DFT results

compound, symmetry, system, theory, remark, mean atomic volume [Å^3/atom], measured
Nb₂Mo₄IrGa, Pm, -, r²SCAN, -, 15.8, -
open-framework Si (Si24), -, -, r2SCAN+rVV10, -, 21.6, "Si (Fd-3m): volume = 20.02 Å³/atom (298 K, diffraction)"
Ag₂HgSnS₄, I4̄2m, -, r²SCAN, -, 24.7, -
RbK₂LaBr₆, R3, biaxially strained by +0.5% in the (0001) plane, r²SCAN, -, 41.9, -
Na₂ThP₂, P3̄m1, uniaxial [0001] strain of +1.5%, LDA+SOC, -, 23.5, -
TaN, Pm3̄m, -, optPBE-vdW, -, 12.9, TaN (P6/mmm): volume = 11.28 Å³/atom (diffraction)
In₄AlPAs₄, R3m, uniaxial [112̄0] strain of -3%, HSE06, -, 26.4, -
Cd₃MnSe₄, R3m, -, LDA, not the ground state, 26.5, -